First-principles data

Crystal; Space group; System; measured; Theory; Remark; Result
SnO2; -; (100) film, about 12 Å thick; -; DFT-r2SCAN; -; CBM depth below vacuum 6.48 eV
CdIn; P4/nmm; (110) surface, 6.7 Å film; -; LDA (VWN); doubtful: the k-mesh, or the interpolation on it, may be too coarse; electronic DOS in a window of about ±0.2 eV centered on the Fermi energy 0.401 states/eV per atom
D03 NbTi3; -; -; -; MACE-MPA-0 (machine-learned potential); doubtful: the cell and its end members may not have kept one structure; mixing energy relative to Nb and Ti in the Im-3m structure -11.54 meV atom⁻¹
monoclinic ordered Ge0.7Si0.3; #8; substitutional arsenic on the silicon site (site 2 of 3), substituted fraction x = 1/9; -; DFT-PBEsol; -; "length of lattice vector a 6.912 Å; unit-cell parameter b 3.979 Å; c 16.29 Å; average distance from the dopant site to its 4 nearest neighbors 2.487 Å; lattice volume change on a per-atom basis 0.712 %"
monoclinic ZrHf2SSe5; #8; -; -; PBE+D3(BJ); -; "Hill-averaged shear modulus GH 26.77 GPa; E_Hill 64.52 GPa; maximum zone-centre phonon frequency ω_max of the modelled cell 290.0 cm^-1; Hf3SSe5–Zr3SSe5 mixing energy (Cm endmembers as reference) -0.746 meV atom⁻¹; Hill-averaged Poisson ratio 0.205"
trigonal ordered Mg0.25Cd0.25Zn0.5O; #156; neutral native cadmium interstitial, 32-atom supercell, referenced to the pure elements; -; PBE+D3; doubtful: it includes the strain energy of another functional's geometry; defect formation enthalpy ΔHf 3.18 eV
orthorhombic barium titanium oxide (BaTiO3); #20; neutral native titanium interstitial, calculated in a cell of 30 atoms; -; DFT-PBEsol; -; maximum host-atom displacement Δr_max 0.871 Å
trigonal intermetallic CoCuSn2; #164; (10-10) surface plane, 6.9 Å thick film; -; DFT-r2SCAN; -; work function Φ 4.36 eV
MoP; Amm2; neutral Mo interstitial, under +2% of biaxial strain in the (10-10) plane, 32-atom cell, P-rich; -; MS2; doubtful: it includes the strain energy of another functional's geometry; defect formation enthalpy ΔHf 7.61 eV
rhombohedral strontium lanthanum iron oxide (Sr2LaFeO6); #148; substitutional barium on the strontium site, substituted fraction x = 1/6; -; DFT-PBE; -; substitutional energy 0.12 eV
tetragonal intermetallic Fe3MnPtNi; #99; (110) surface plane, 3.6 Å thick film; -; DFT-PBEsol; -; "electronic DOS in a window of about ±0.2 eV centered on the Fermi energy 1.155 states/eV per atom; spin polarization ratio near the Fermi energy -61.02 %; largest atomic spin magnetic moment 3.588 μ_B"
rhombohedral GeSb2Te4; #166; (10-11) surface plane, 7.3 Å thick film; -; DFT-PBE; doubtful: it includes the strain energy of another functional's geometry; surface energy σ 0.21 J m-2
monoclinic SnGeSi10; #8; -; -; DFT-PBE; -; ΔHf 0.05 eV/atom
krutaite (CuSe2); -; neutral copper vacancy, 24-atom cell, Se-rich growth conditions; -; PET-MAD-S 1.6 (machine-learned potential); -; defect formation enthalpy ΔHf 0.51 eV
body-centered cubic Au; -; -; Au (Fm-3m): volume = 16.96 Å³/atom (diffraction); DFT-PBE; -; atomic volume 17.9 Å3/atom
monoclinic intermetallic PdNi2; #15; -; -; PET-OMat-S (machine-learned potential); -; "Hill-averaged shear modulus GH 65.59 GPa; E_Hill 176.3 GPa; Hill-averaged Poisson ratio 0.344; aggregate compressional wave velocity VP 5.258 km/s; polycrystalline transverse sound velocity 2.563 km/s; Debye temperature (elastic) 370.3 K"